How well do first-principles methods describe C1b MnPtSb?

### Net moment
| source | value | notes |
|---|---|---|
| WC+SOC | 1.337 μB/atom | calculated |
| LDA | 1.334 μB/atom | calculated |
| SCAN | 1.377 μB/atom | calculated |
| revPBE | 1.351 μB/atom | calculated |
| AM05 | 1.335 μB/atom | calculated |
| r2SCAN | 1.387 μB/atom | calculated |
| optB86b-vdW | 1.337 μB/atom | calculated |
| BLYP | 1.336 μB/atom | calculated |
| r²SCAN+rVV10 | 1.386 μB/atom | calculated |
| vdW-DF-cx | 1.342 μB/atom | calculated |
| WC | 1.335 μB/atom | calculated |
| PBEsol | 1.336 μB/atom | calculated |
| PBE | 1.347 μB/atom | calculated |
| HSE06 | 1.428 μB/atom | calculated |
| expt. | 1.38 μB | saturation moment per atom, C1b, 0 K, slowly cooled from 850 C, ordered |

### Lattice constant a
| source | value | notes |
|---|---|---|
| PBEsol | 6.141 Å | calculated |
| r2SCAN | 6.213 Å | calculated |
| PBE | 6.229 Å | calculated |
| expt. | 6.201 Å | C1b, slowly cooled from 850 C, ordered |
| expt. | 6.195 Å | diffraction |
| expt. | 6.2 Å | diffraction |

### Volume
| source | value | notes |
|---|---|---|
| PBE | 20.14 Å³/atom | calculated |
| AM05 | 19.23 Å³/atom | calculated |
| SevenNet-l3i5 (machine-learned potential) | 20.18 Å³/atom | calculated |
| MACE-MPA-0 (machine-learned potential) | 20.36 Å³/atom | calculated |
| revPBE | 20.67 Å³/atom | calculated |
| r2SCAN | 19.98 Å³/atom | calculated |
| optB86b-vdW | 19.75 Å³/atom | calculated |
| CHGNet 0.3.0 (machine-learned potential) | 20.43 Å³/atom | calculated |
| PET-OMat-S (machine-learned potential) | 20.14 Å³/atom | calculated |
| vdW-DF-cx | 19.8 Å³/atom | calculated |
| PBEsol | 19.3 Å³/atom | calculated |
| LDA | 18.77 Å³/atom | calculated |
| SevenNet-0 (machine-learned potential) | 20.19 Å³/atom | calculated |
| expt. | 19.96 Å³/atom | diffraction |
| expt. | 19.81 Å³/atom | diffraction |
| expt. | 19.86 Å³/atom | diffraction |

### Density
| source | value | notes |
|---|---|---|
| PBE | 10.21 g/cm³ | calculated |
| r2SCAN | 10.3 g/cm³ | calculated |
| PBEsol | 10.66 g/cm³ | calculated |
| expt. | 10.38 g/cm³ | C1b, slowly cooled from 850 C, ordered |